| crystal | symmetry | system | theory | remark | result | measured |
|---|---|---|---|---|---|---|
| CaCrO3 | Pm-3m | at 2.5 GPa | PBE | - | density of states within about 0.2 eV of the Fermi level 0.746 states/eV per atom; spin polarisation near the Fermi level 99.96 %; largest spin moment on one atom 2.030 μB | CaCrO3 (perovskite, Pnma) at ambient pressure: ordered moment 1.2 μB (for Cr, quoted experimental value) |
| AlB$_{3}$N$_{4}$ | Imm2 | - | GLLB-SC | - | calculated smallest direct gap 5.466 eV | - |
| bismuth sulfide | R$\bar{3}$ | - | LDA | - | density 6.152 g/cm³; mean distance to the nearest neighbour 2.774 Å; lattice constant a 6.943 Å; lattice constant c 19.95 Å; mean distance from the Bi site to its 6 nearest neighbours 2.790 Å | Bi2S3 (Pnma): density 6.82 g/cm³ |
| Na2PbNP | P4/mmm | - | PBE | - | density of states within about 0.2 eV of the Fermi level 1.084 states/eV per atom | - |
| Sn$_{2}$Ge$_{2}$SSe$_{7}$ | Cm | - | rev-vdW-DF2 | - | lattice constant a 24.92 Å; lattice constant b 3.730 Å; lattice constant c 6.466 Å; density 5.519 g/cm³; mean distance to the nearest neighbour 2.603 Å; β of the conventional cell 104.4 ° | - |
| HfSiC$_{2}$ | P6$_{3}$mc | - | PBEsol | - | formation energy 0.0 eV per atom | - |
| Cu$_{4}$In$_{3}$AlO$_{8}$ | P2/m | +1% strain applied along the [001] axis | PBEsol | doubtful | hole mass (harmonic mean over directions) 1.578 m_e | - |
| YMn₂O₄ | R3̄m | - | PBE | - | density of states within about 0.4 eV of the Fermi level 0.351 states/eV per atom; spin polarisation near the Fermi level 98.92 %; largest spin moment on one atom 3.943 μB; energy relative to the C2/c structure 55.33 meV/atom | - |
| WSSe | P$\bar{3}$m1 | - | PBE+rVV10L | - | calculated smallest direct gap 1.673 eV | WSSe (alloy, P63/mmc): optical gap 1.77 eV (1 layer, micro-photoluminescence peak) |
| RhIr$_{3}$O$_{8}$ | P2/m | - | vdW-DF2 | - | formation energy -1.1 eV per atom | - |
| BaCaHf$_{2}$O$_{6}$ | Fm$\bar{3}$m | - | PBEsol | - | mean electron effective mass 0.48 electron masses | - |
| MnHfO$_{3}$ | R3c | -0.75% (0001) biaxial strain | PBEsol+U | - | largest spin moment on one atom 4.554 μB | - |
| Rb$_{2}$PdAgF$_{6}$ | I4/mmm | -2% strain applied along the [001] axis | r2SCAN | - | volume 16 Å³ per atom | - |
| Pt$_{3}$Cd$_{3}$Sn$_{2}$ | Pmm2 | +3% (001) biaxial strain | PBE | doubtful | density of states within about 0.2 eV of the Fermi level 0.364 states/eV per atom | - |
| tungsten dioxide | P2$_{1}$/c | - | revPBE | - | calculated band gap 0.0 eV | - |
| ordered Ta$_{0.25}$Nb$_{0.75}$W | Cmmm | - | PW91 | - | density of states within about 0.2 eV of the Fermi level 0.697 states/eV per atom | - |